First-principles data

| compound | space group | case | experiment | functional | result |
|---|---|---|---|---|---|
| tetragonal Ag4ScZr3 | I4mm | - | - | r2SCAN | lattice parameter a 4.908 Å; unit-cell edge length c 13.26 Å; ρ 7.798 g/cc; nearest-neighbor distance averaged over all atoms 2.905 Å |
| MgTiAu4 | Cmmm | - | - | PBEsol | E_f -0.51 eV per atom |
| tetragonal AlGaSc2N4 | P4/mmm | - | - | BEEF-vdW | elastic stiffness c33 326.5 GPa; elastic stiffness c44 169.7 GPa; Poisson's ratio from the Hill-averaged bulk and shear moduli 0.200; longitudinal wave velocity of the polycrystalline aggregate 9.043 km s⁻¹; transverse sound velocity vt of the polycrystalline aggregate 5.535 km s⁻¹; Debye temperature from elastic constants 829.9 K |
| rhombohedral Nb4Ta | R-3m | in the TaMo4 lattice | - | OFR2 | calculated band-gap energy 0.00 eV |
| trigonal RuTi2NbN4 | P3m1 | - | - | PET-MAD-S 1.6 (machine-learned potential) | E_f -1.12 eV per atom |
| tetragonal AlAgO2 | I-42d | - | AlAgO2 (Pna21): band gap = 2.83 eV | HSE06 | calculated band-gap energy 2.32 eV |
| LiInSb | P-3m1 | - | - | HSE06 | average volume per atom 27.5 Å3/atom |
| rhombohedral BiSnInAu3 | R3 | sheared by +3.6% between the [11-20] and [1-100] axes | - | PET-OMAD-S (machine-learned potential) | strain-induced change in total energy 0.753 meV/atom; shear stress 0.230 GPa |